Simulation summary

WMoS2Te2 (space group Cm); r²SCAN+D3(BJ); atomic volume: 22.2 Å^3/atom
tetragonal ordered InAs0.5P0.5 (space group P-4m2, No. 115); PBE+D3(BJ); atomic volume: 26.8 Å^3/atom
tetragonal Ni2FePt (space group P4/mmm, No. 123); EAM (force field); atomic volume: 11.6 Å^3/atom
Y2SiGeO7 (space group Cm); DFT (PBEsol); atomic volume: 13.5 Å^3/atom
Ga6P2As3Sb (space group Cm); PET-MAD-S 1.6 (machine-learned potential); atomic volume: 22.9 Å^3/atom
L12 NiPt3 (space group Pm-3m, No. 221); DFT (PBE) (remark: not the ground state); atomic volume: 14.5 Å^3/atom
TaReS2Te2 (space group Imm2); MACE-MPA-0 (machine-learned potential); atomic volume: 23.3 Å^3/atom
BaSrHf2O6 (space group I-42m); BLYP; atomic volume: 14.9 Å^3/atom
orthorhombic SrPd2AsP (space group Fmm2, No. 42); SevenNet-0 (machine-learned potential); atomic volume: 19.5 Å^3/atom
2H-CuGaO2 (space group P63/mmc, No. 194); DFT (PBE); atomic volume: 11.4 Å^3/atom [measured: CuGaO2 (R-3m): volume = 11.32 Å³/atom (diffraction)]
monoclinic La2ScLuO6 (space group Pm, No. 6); DFT (PBE); atomic volume: 14.7 Å^3/atom
trigonal PtCrSb2 (space group P-3m1, No. 164); MACE-MPA-0 (machine-learned potential); atomic volume: 20.8 Å^3/atom
trigonal PtSeTe (space group P3m1, No. 156); DFT (PBE); atomic volume: 23.5 Å^3/atom
hexagonal TaPbSe2 (space group P-6m2, No. 187); DFT (PBE); atomic volume: 24.9 Å^3/atom [measured: volume = 23.96 Å³/atom (diffraction)]
trigonal InScNBi (space group P3m1, No. 156); CHGNet 0.3.0 (machine-learned potential) (remark: doubtful: it relaxed to a cell whose proportions differ from the given one's by over 8%); atomic volume: 22.7 Å^3/atom
hexagonal Ca3Ag3P2As (space group P-62m, No. 189); DFT (PBEsol); atomic volume: 19.7 Å^3/atom
monoclinic GeSiN2O (space group Cm, No. 8); DFT (PBE); atomic volume: 13.1 Å^3/atom
trigonal Tl4V2O7 (space group P-3m1, No. 164); DFT (PBE); atomic volume: 19.5 Å^3/atom [measured: volume = 18.17 Å³/atom (293 K, diffraction)]
Cu; DFT (PBE); atomic volume: 11.8 Å^3/atom [measured: volume = 11.79 Å³/atom (293 K, diffraction)]
Cs2Au2Br3Cl3 (space group Fmm2); PET-OMAD-S (machine-learned potential); atomic volume: 30.8 Å^3/atom
Si2CGe (space group Pmn21); PET-OMat-S (machine-learned potential); atomic volume: 15.1 Å^3/atom
Pt (space group Fm-3m); revPBE; atomic volume: 15.8 Å^3/atom [measured: volume = 15.09 Å³/atom (diffraction)]
rhombohedral Na2TaVO6 (space group R3, No. 146); PBE+U; atomic volume: 11.6 Å^3/atom
tetragonal Fe2CoNi (space group P4/mmm, No. 123); EAM (force field); atomic volume: 11.5 Å^3/atom
monoclinic CuNi2I6 (space group C2/m, No. 12); PBE+D3(BJ) (remark: not the ground state); atomic volume: 27.8 Å^3/atom
tetragonal ordered Hf0.5Zr0.5O2 (space group I41/a, No. 88); SevenNet-l3i5 (machine-learned potential); atomic volume: 11.5 Å^3/atom
monoclinic CoNiGeSi (space group P21, No. 4); MACE-MPA-0 (machine-learned potential); atomic volume: 11.7 Å^3/atom
trigonal ordered Al0.125Ga0.875N (space group P3m1, No. 156); DFT (PBEsol); atomic volume: 11.2 Å^3/atom
tetragonal LaScTaNbO8 (space group I-4, No. 82); MACE-MPA-0 (machine-learned potential); atomic volume: 12.9 Å^3/atom
monoclinic ordered Ge0.375Sn0.5Si0.125 (space group Cm, No. 8); PET-MAD-S 1.6 (machine-learned potential); atomic volume: 30.1 Å^3/atom
Ga2PAs (space group P3m1); DFT (PBEsol); atomic volume: 21.3 Å^3/atom
Sn2GeSi5C4 (space group Pm); PET-MAD-S 1.6 (machine-learned potential); atomic volume: 15.0 Å^3/atom